Calculated properties

- K3In3Bi2 (P-6m2): r²SCAN volume per atom 38 Å^3/atom
- Ta2TiVGe4 (P2/m): PET-OMat-S (machine-learned potential) volume per atom 17 Å^3/atom
- TiTaSi4 (Amm2), -0.75% biaxial strain in the (001) plane: GGA-PBEsol volume per atom 14 Å^3/atom
- ScBi2FeO6 (R3): PET-OMat-S (machine-learned potential) volume per atom 13 Å^3/atom
- InLiO (P4/mmm), (110) biaxial strain, ε = +3%: PET-OMAD-S (machine-learned potential) volume per atom 13 Å^3/atom
- Rb2CuBiCl6 (P4/mmm): GGA-PBE volume per atom 30 Å^3/atom
- Zn7S6Se (Imm2): Stillinger-Weber (force field) volume per atom 20 Å^3/atom
- CrFeCuIn (P4mm): SevenNet-l3i5 (machine-learned potential) (remark: not the ground state) volume per atom 15 Å^3/atom
- WC-type tantalum carbide: PET-MAD-S 1.6 (machine-learned potential) volume per atom 12 Å^3/atom; vs experiment: TaC (Fm-3m): volume = 11.04 Å³/atom (diffraction)
- CaCr2Si2O8 (P-3c1): PBE+U volume per atom 14 Å^3/atom
- TiFe3Co2 (Cmmm), (010) biaxial strain, ε = -1%: PET-OMat-S (machine-learned potential) volume per atom 12 Å^3/atom
- Pb2GaNbO6 (Amm2): MACE-MPA-0 (machine-learned potential) volume per atom 14 Å^3/atom
- NaCl-type mercury sulfide: LDA volume per atom 20 Å^3/atom; vs experiment: HgS (F-43m): volume = 25.05 Å³/atom (diffraction)
- ZrSi2O6 (C2), -2% uniaxial strain parallel to [100]: RPBE volume per atom 16 Å^3/atom
- iron (I4/mmm), (001) biaxial strain, ε = +0.8%: MACE-MPA-0 (machine-learned potential) volume per atom 10 Å^3/atom; vs experiment: unstrained Fe (Im-3m): volume = 11.78 Å³/atom (diffraction)
- TaNbW2Se8 (P-6m2): LDA volume per atom 20 Å^3/atom
- CdZn3S2Te2 (Cmm2), P2-type ordering: Stillinger-Weber (force field) volume per atom 25 Å^3/atom
- HgZn3S3Se (P3m1): PET-OMat-S (machine-learned potential) volume per atom 23 Å^3/atom
- β-titanium, under an applied pressure of 2 GPa: GFN1-xTB (tight binding) volume per atom 18 Å^3/atom; vs experiment: Ti (Im-3m) at ambient pressure: volume = 17.68 Å³/atom (298 K, diffraction)
- LaAgTi2O6 (P4/mmm), (001) biaxial strain, ε = +3.6%: PBEsol+U volume per atom 12 Å^3/atom
- V4BAsP (P-62m): GGA-PBE volume per atom 13 Å^3/atom
- InAlP2 (P-4m2), (001) biaxial strain, ε = -1.5%: GFN1-xTB (tight binding) volume per atom 23 Å^3/atom
- In4Ga3AlN8 (P3m1), (11-20) biaxial strain, ε = -0.5%: MACE-MPA-0 (machine-learned potential) volume per atom 14 Å^3/atom
- fcc tin: GGA-PBE volume per atom 28 Å^3/atom; vs experiment: Sn (I41/amd): volume = 27.06 Å³/atom (298 K, diffraction)
- KLaSn2O6 (P4/mmm), (001) biaxial strain, ε = +2.4%: GGA-PBEsol volume per atom 14 Å^3/atom
- CuGaSSe (Cc), (100) biaxial strain, ε = +2.4%: PET-MAD-S 1.6 (machine-learned potential) volume per atom 21 Å^3/atom
- B5P3Sb2 (R3m): PET-OMat-S (machine-learned potential) volume per atom 14 Å^3/atom
- Cs2LiScCl6 (R-3m), +3.6% biaxial strain in the (10-10) plane: PET-MAD-S 1.6 (machine-learned potential) volume per atom 29 Å^3/atom; vs experiment: unstrained Cs2LiScCl6 (R-3m): volume = 27.66 Å³/atom (diffraction)
- CdZnSe2 (P-4m2): PBEsol+D3(BJ) volume per atom 24 Å^3/atom
- LiInHf2O6 (R3), +1% uniaxial strain parallel to [0001]: GGA-PBEsol volume per atom 12 Å^3/atom
- rocksalt strontium sulfide, +3% uniaxial strain parallel to [001]: LAK volume per atom 29 Å^3/atom; vs experiment: unstrained SrS (Fm-3m): volume = 27.27 Å³/atom (diffraction)
- lanthanum niobate (P21): GGA-PBEsol volume per atom 13 Å^3/atom; vs experiment: LaNbO4 (C2/c): volume = 13.85 Å³/atom (diffraction)